Calculated properties

In experiments on FeLaO3 (orthorhombic perovskite, Pnma), the ordered moment is 3.9 μB (for Fe). Calculations on rhombohedral FeLaO$_{3}$ (FM state) with DFT (LDA) yield a density of states within about 0.2 eV of the Fermi level of 0.624 states/eV per atom, a spin polarisation near the Fermi level of -67.10 % and a largest spin moment on one atom of 2.624 μB. When Ni0.5Pt0.5 (alloy, Fm-3m) is measured, the ordered moment is 0.28 μB (for Ni, magnetic diffuse neutron scattering). Calculations on NiPt in P2 with LAK yield a density of states within about 0.2 eV of the Fermi level of 0.567 states/eV per atom, a spin polarisation near the Fermi level of -31.53 % and a largest spin moment on one atom of 1.140 μB.